With PET-OMAD-S (machine-learned potential), we obtain for Ba3 F2 In2 O5 (I4/mmm) a volume of 16.6 Å³ per atom. Calculations on Cl1 Cu1 I1 Na1 (P4/mmm) with PBE yield a volume of 25.0 Å³ per atom. Calculations on B19 MoIr (Pmma) (+2% uniaxial strain along [010]) with PBEsol yield a volume of 14.7 Å³ per atom. In the lab, unstrained MoIr (Pmma) shows a volume of 14.64 Å³/atom (diffraction). With PBEsol, we obtain for lead zirconium oxide (PbZrO3) (P4mm) a volume of 14.4 Å³ per atom. In the lab, PbZrO3 (Pbam) shows a volume of 14.27 Å³/atom (100 K, diffraction). With PBEsol, we obtain for NaMnH3 (Pm-3m) (remark: not the ground state) a volume of 10.1 Å³ per atom. Calculations on Mg1 O6 Si1 Sn1 Zn1 (R3) with MACE-MPA-0 (machine-learned potential) yield a volume of 10.4 Å³ per atom. With PET-MAD-S 1.6 (machine-learned potential), we obtain for Cd1 Cl1 Cs1 I2 (Pmmm) (ε_biax = +1% in the (010) plane) a volume of 37.9 Å³ per atom. Calculations on TaAs (I41md) with r²SCAN yield a volume of 17.4 Å³ per atom. With SevenNet-l3i5 (machine-learned potential), we obtain for the Pt-Ag-Cu compound PtAgCu4 (Pm) a volume of 13.5 Å³ per atom. With PET-OMat-S (machine-learned potential), we obtain for Cu3AuBr4 (I4/mmm) a volume of 20.9 Å³ per atom. Calculations on RbAlO2 (Fd-3m) with PET-OMAD-S (machine-learned potential) yield a volume of 16.3 Å³ per atom. In the lab, it shows a volume of 15.47 Å³/atom (diffraction). Calculations on barium chromium oxide (BaCrO2) (P4/mmm) (ε_biax = -3% in the (001) plane) with PET-OMat-S (machine-learned potential) (remark: doubtful: it relaxed to a cell whose proportions differ from the given one's by over 8%) yield a volume of 15.7 Å³ per atom. With r²SCAN, we obtain for Ag2Nb8O21 (C2/m) a volume of 11.3 Å³ per atom. With MACE-MPA-0+D3(BJ) (machine-learned potential), we obtain for phenacite-type Ge3N4 (ε_biax = +3% in the (0001) plane) a volume of 13.0 Å³ per atom. Calculations on lithium indium silicide (Li2InSi) (P63/mmc) (pressurized to 2 GPa) with r²SCAN yield a volume of 19.1 Å³ per atom. Calculations on pyrite-type PtAs2 with r²SCAN yield a volume of 18.1 Å³ per atom. In experiments on it, the volume is 17.70 Å³/atom (diffraction).